Within r²SCAN+D4, Si3SbAs2 [C2/m] is found to have a density ρ of 3.97 g cm⁻³ and an energy above the convex hull of competing phases of 53 meV/atom.
Within r²SCAN+U, FeThO3 [Pnma] is found to have a net spin moment of 0.00 Bohr magnetons per atom.
Li5Ga2C12 [P-3m1] was studied in r²SCAN+rVV10, where its G equals 83 GPa and its Young's modulus equals 200 GPa.
Sc2TeSe2 [R-3m] was studied in HSE06+D3, where its heat of formation equals -1.73 eV per atom.
a (113)-oriented VWMn2Fe2AlSi surface [P-4m2] (spin-restricted) was studied in r2SCAN, where its surface energy equals 3.46 J m⁻².
Within RPBE, a (110)-oriented Mg4Pd5Sb4 surface [P-43m] is found to have a ΔE_H (RPBE) of -0.07 eV.
Within r2SCAN, Hf4Pt2In5 [P2/m] is found to have a computed energy gap of 0.00 eV.
RbB4CN3 [Pmma] was studied in HSE06, where its computed energy gap equals 2.01 eV.
MgZnTe2 [P3m1] was studied in optB86b-vdW, where its density ρ equals 4.67 g cm⁻³ and its energy above the convex hull of competing phases equals 91 meV/atom.
a (111)-oriented SrLaAlGeO6 surface [P4/nmm] was studied in r2SCAN, where its surface energy equals 1.33 J m⁻².
Ba5Ta4O14 [C2/m] was studied in r2SCAN, where its K0 equals 112 GPa.
CsY4Th3As6Te2 [R-3m] was studied in r2SCAN, where its net spin moment equals 0.00 Bohr magnetons per atom.
a (110)-oriented Cs2PdSi5S12 surface [I4/mcm] was studied in r2SCAN (remark: may be polar), where its surface energy equals 0.27 J m⁻².
Li2HfTiAl4 [P4/mmm] was studied in r2SCAN, where its K0 equals 73 GPa.
Within r²SCAN+U, Cu6Ge5O14(CO4) [P-1] is found to have a G of 26 GPa and a Young's modulus of 70 GPa.
Within r2SCAN, TiVO4 [C2/m] is found to have a cell volume per atom of 11.7 Å3/atom.
Ni3V2O8 [Cmce] was studied in HSE06, where its cell volume per atom equals 10.7 Å3/atom. In experiments on it, the volume is 10.65 Å³/atom (diffraction).
Within DFT (r²SCAN), Mg3VS4 [Cmmm] (start: r²SCAN) is found to have a starting DFT (r2SCAN) gap for G0W0 of 1.85 eV.
Within r²SCAN+U, V2SiO4 [Fd-3m] is found to have a highest magnetic moment on any atom of 2.14 Bohr magnetons, a μ0M of 0.00 T and a lowest energy among non-FM spin configurations, referenced to FM of -350 meV per magnetic atom.
Within vdW-DF3-opt2, Sb2P9 [C2/c] is found to have a net spin moment of 0.00 Bohr magnetons per atom.
A neutral Te vacancy in LiIn2Al2As3Te2 [I-4m2] (Te-rich) was studied in r²SCAN+rVV10, where its defect formation enthalpy ΔHf equals 3.23 eV.
Within r²SCAN+rVV10, In3AsSe2 [P3m1] is found to have a K0 of 34 GPa.
Hf3N4 [Cmcm] was studied in r2SCAN, where its G equals 137 GPa and its Young's modulus equals 347 GPa.
Within r²SCAN+rVV10, Cs5Th4Ir12Si8B4 [Cmmm] is found to have a heat of formation of -0.75 eV per atom.